At the DFT (LDA) level, tetragonal SrIn3Ge (space group I4mm, No. 107) (compare: mixture) shows a volume in LDA of 26.05 Å³ per atom and a formation energy in LDA of -0.295 eV per atom.
At the DFT (LDA) level, AgReO4 (space group P3121) (compare: structure) shows a volume in LDA of 15.05 Å³ per atom and a formation energy in LDA of -1.379 eV per atom. As measured, AgReO4 (I41/a) has a formation enthalpy of -736.38 kJ/mol. As measured, AgReO4 (I41/a) has a volume of 14.18 Å³/atom (297 K, diffraction).
At the DFT (LDA) level, LiPdH (space group P4/mmm) (compare: mixture) shows a volume in LDA of 9.34 Å³ per atom and a formation energy in LDA of -0.498 eV per atom.
According to DFT (LDA), cubic PtGa (space group P213, No. 198) (compare: structure) has a volume in LDA of 14.39 Å³ per atom and a formation energy in LDA of -0.665 eV per atom. In experiments on it, the formation enthalpy is -114.6 kJ/mol (298 K, direct synthesis calorimetry).
According to DFT (LDA), beta-NiH (compare: elements) has a volume in LDA of 6.00 Å³ per atom and a formation energy in LDA of -0.219 eV per atom. As measured, it has a formation enthalpy of -4.4 kJ/mol.
According to DFT (LDA), NiAs-type IrSb (compare: mixture) has a volume in LDA of 18.96 Å³ per atom and a formation energy in LDA of -0.174 eV per atom.
At the DFT (LDA) level, NaZnP (space group P4/nmm) (compare: structure) shows a volume in LDA of 17.55 Å³ per atom and a formation energy in LDA of -0.428 eV per atom.